With PBEsol, we obtain for hexagonal Pd4ZnPb (P-6m2, hexagonal) (on the lattice of Ni4ZnPb) an average DOS within approximately ±0.2 eV of the Fermi level of 0.323 states/eV per atom.
With LDA, we obtain for orthorhombic AuPb2Sn2 (Ccc2, orthorhombic) an average DOS within approximately ±0.2 eV of the Fermi level of 0.518 states/eV per atom.
With MACE-MPA-0 (machine-learned potential), we obtain for rhombohedral CdMn2SnO6 (R3, rhombohedral) an elastic tensor component C44 of 47.97 GPa, a ν (Hill average) of 0.365, a longitudinal acoustic velocity (polycrystalline average) of 6.049 km/s, an aggregate shear-wave velocity V_S of 2.788 km/s and a θ_D from elastic constants of 408.2 K.
With GW (G0W0 from PBE), we obtain for orthorhombic GaAlPSb (Pmm2, orthorhombic) (remark: doubtful: the step to a band edge, which was taken from another method's bands, may not hold here) a calculated E_g (direct) of 1.022 eV.
Calculations on WMoS2Te2 (P3m1) with rev-vdW-DF2 yield an E_f of -0.50 eV/atom.
With PBE, we obtain for InAlP2 (P-4m2) a lattice parameter along the a axis of 4.043 Å, a c lattice constant of 5.733 Å, a volumetric mass density of 3.610 g/cc and an average nearest-neighbor distance of 2.442 Å.
Calculations on Cd2SSe (P-4m2) with PBE yield an atomic volume of 27.9 Å^3/atom.
With PBE, we obtain for orthorhombic LaInO3 (Pnma, orthorhombic) (+1.5% uniaxial strain along [010]) an electron effective mass of 0.48 m0.
With MACE-MPA-0 (machine-learned potential), we obtain for monoclinic TaNb3S8 (P2/m, monoclinic) (+1.5% biaxial strain in the (001) plane) (remark: doubtful: it relaxed to a cell whose proportions differ from the given one's by over 8%) a total energy per atom referenced to zero strain of 3.191 meV/atom and an average in-plane stress (σ_xx + σ_yy)/2 (tensile > 0) of 1.634 GPa.
With PET-OMat-S (machine-learned potential), we obtain for trigonal PtNi2 (P-3m1, trigonal) an E_f of -0.01 eV/atom.
With PBEsol, we obtain for a sheet of ZrVS2Se2 a work function of 5.48 eV.
With PBEsol, we obtain for wurtzite MgO (P63mc) (+1.6% uniaxial strain along [11-20], other dimensions held) a calculated E_g (direct) of 3.253 eV. In experiments on unstrained MgO (rocksalt, Fm-3m), the band gap is 7.77 eV (300 K).
With r2SCAN+rVV10, we obtain for trigonal Se (-3.6% biaxial strain in the (0001) plane) (remark: doubtful: it relaxed to a cell whose proportions differ from the given one's by over 8%) a total energy per atom referenced to zero strain of 5.165 meV/atom and an average in-plane stress (σ_xx + σ_yy)/2 (tensile > 0) of -0.925 GPa.
Calculations on cubic HfC (Fm-3m, cubic) (on the lattice of TaC) with PBE yield a calculated band gap of 0.00 eV.
With PBEsol, we obtain for zinc-blende FeN (F-43m, cubic) (at 12 GPa) (remark: doubtful) an average DOS within approximately ±0.2 eV of the Fermi level of 0.654 states/eV per atom and a Fermi-surface average of v_F of 3.668 10⁵ m/s.
Calculations on Hf2ZrTiO8 (P2) (-2% biaxial strain in the (001) plane) with PBEsol yield a largest Ti–ligand distance in the first coordination shell of 2.045 Å and an out-of-plane strain ε_⊥ for the (001) orientation of 2.846 %.
Calculations on orthorhombic Cs2Sn2Cl3Br3 (Pmmm, orthorhombic) with r2SCAN (remark: doubtful: it includes the strain energy of another functional's geometry) yield a total energy with respect to the P-4m2-ordered phase of -3.162 meV/atom.
Calculations on Li2BaV2O7 (Cmcm) with r2SCAN yield a maximum spin magnetic moment on a single atom of 0.000 μB.
With PBE, we obtain for A15 Mo3Al (Pm-3n, cubic) (-1.2% biaxial strain in the (001) plane) an average DOS within approximately ±0.2 eV of the Fermi level of 0.424 states/eV per atom.
Calculations on wurtzite GaAs (P63mc, hexagonal) (on the lattice of AlAs) with MACE-MPA-0 (machine-learned potential) yield a lowest zone-center optical phonon frequency (negative if imaginary) of 65.43 cm⁻¹.
Calculations on rutile SnO2 with LDA yield a compression modulus of 207 GPa. In the lab, it shows a bulk modulus of 212.3 GPa (single crystal, 298 K, ultrasonic pulse superposition).
With PET-OMat-S (machine-learned potential), we obtain for LaPd3B (Pm-3m) (at 4 GPa) an elastic tensor component C11 of 214.7 GPa, an elastic tensor component C12 of 105.9 GPa and an elastic tensor component C44 of -6.63 GPa.
With AM05, we obtain for CdZn4Se5 (I-4m2) a calculated band gap of 0.86 eV. As measured, Cd0.2Zn0.8Se (alloy, zincblende, F-43m) has a band gap of 2.37 eV (film, 300 K, spectroscopic ellipsometry).
With PBEsol, we obtain for a sheet of CrTaSe4 (+1.6% uniaxial strain along a shortest lattice vector, other dimensions held) an average DOS within approximately ±0.2 eV of the Fermi level of 0.399 states/eV per atom, a spin polarization near the Fermi level of 13.69 %, a maximum spin magnetic moment on a single atom of 2.532 μB, a total energy per atom referenced to zero strain of 1.682 meV/atom and a uniaxial stress as force per unit width (positive for tension) of 1.042 N/m.